orthorhombic Y6CoNi (Pmc2_1, no. 26) was studied in DFT (PBE), where its volume equals 26.1 Å³/atom.
Within DFT (PBE), rhombohedral Cr6AgGe4 (R-3m, no. 166) is found to have an energy of formation of 0.11 eV/atom.
monoclinic GeSi2O6 (C2, no. 5) was studied in DFT (PBEsol) (remark: doubtful), where its hole mass (harmonic mean over directions) equals 3.382 m_e.
In experiments on Mo (Im-3m), the volume is 15.59 Å³/atom (diffraction). hexagonal close-packed Mo was studied in DFT (r2SCAN), where its volume equals 16.0 Å³/atom.